| formula | symmetry | system | method | remark | result | measured |
|---|---|---|---|---|---|---|
| ZrSnTe4 | P3m1 | - | rev-vdW-DF2 | - | formation energy per atom -0.47 eV/atom | - |
| orthorhombic SnNiCuIn | No. 25 | - | PBEsol | - | formation energy per atom -0.01 eV/atom | - |
| monoclinic NbTaLaYO8 | No. 3 | - | PBEsol | - | harmonic mean of the directional hole effective masses 2.067 m_0 | - |
| FeSb2S4 | Pnma | at 3 GPa | r²SCAN | doubtful | mean atomic volume 19.2 Å³/atom | FeSb2S4 (Pnma) at ambient pressure: volume = 21.65 Å³/atom (diffraction) |
| rhombohedral PbCs4Cl6 | No. 167 | biaxially strained by -2.4% in the (11-20) plane, cell otherwise fixed | PBEsol | - | theoretical smallest valence-to-conduction band gap at the same k-point 4.173 eV | unstrained PbCs4Cl6 (R-3c): optical gap = 4.37 eV (optical absorption) |
| monoclinic Nb3Ta3C4N2 | No. 6 | +1.5% [001] uniaxial strain | PBE | - | average DOS within approximately ±0.4 eV of the Fermi level 0.453 states/eV per atom; E(ε) − E(0) 2.135 meV per atom; uniaxial stress σ (positive in tension) 3.936 GPa | - |
| B2 OsZr | - | - | PBEsol | - | bulk modulus K 229 GPa | - |
| C15 Pd2Ca | - | - | PBE | - | average DOS within approximately ±0.2 eV of the Fermi level 0.561 states/eV per atom | - |
| orthorhombic Sn8AuPd | No. 21 | (001) in-plane biaxial strain of +2% | PBE | - | a-axis lattice constant 6.709 Å; cell length b 11.93 Å; length of lattice vector c 6.494 Å; crystal density 8.008 g/cm^3; average nearest-neighbor distance ⟨d_NN⟩ 2.851 Å; shortest Sn nearest-neighbour distance 2.839 Å | - |
| scheelite-type sodium rhenate(VII) | - | (001) in-plane biaxial strain of +3.6% | PBEsol | doubtful | m_e* 4.12 m_0 | - |
| Nowotny–Juza lithium zinc phosphide | - | - | PBEsol | without LO-TO splitting | highest phonon wavenumber at q = 0 (without LO–TO splitting) 380 cm^-1 | highest zone-centre phonon = 363 cm⁻¹ (Raman scattering) |
| NiPSe3 | R3 | -0.75% biaxial strain in the (0001) plane | LDA | - | highest spin magnetic moment among all atomic sites 0.907 μB | - |